Measurements on In4GeS4 (Pa-3) find a volume of 24.75 Å³/atom (diffraction). With r2SCAN meta-GGA, we obtain for In4GeS4 (space group Pa-3) a volume of 26 Å³ per atom.
Calculations on LiSr15(O2)16 (space group C2) with r²SCAN0 yield a volume of 14 Å³ per atom.